compound  space group  system  functional  average volume per atom [Å³/atom]  expt.
PbAs2O6  P-31m  -  WC  12.8  -
Y2AsBi  No. 129  -  r2SCAN  32.2  -
zincblende HgSe  -  -1% axial strain in the [111] direction  N12  29.5  unstrained HgSe (F-43m): volume 28.15 Å³/atom (diffraction)
K3VO4  No. 121  -  PET-OMat-S (machine-learned potential)  21.0  volume 17.82 Å³/atom (diffraction)
In4As3Bi  No. 38  -  vdW-DF-cx  31.4  -
CdTi5  No. 187  under an applied pressure of 10 GPa  MACE-MPA-0 (machine-learned potential)  16.7  -
Ti2SnAsTe2  No. 115  -  rVV10  22.2  -
RbMgH2F  P4/mmm  +1.5% uniaxial strain along [110]  SOGGA11  16.6  -
InGeGaSe3  No. 42  -  HSE06  23.1  -
LaCaNi4In2  No. 187  -  LDA  18.5  -
MgCd2ZnSe4  Pmm2  -  r2SCAN  26.6  -
InGaAl4N3P3  No. 8  -1.5% axial strain in the [100] direction  r²SCAN0+SOC  15.5  -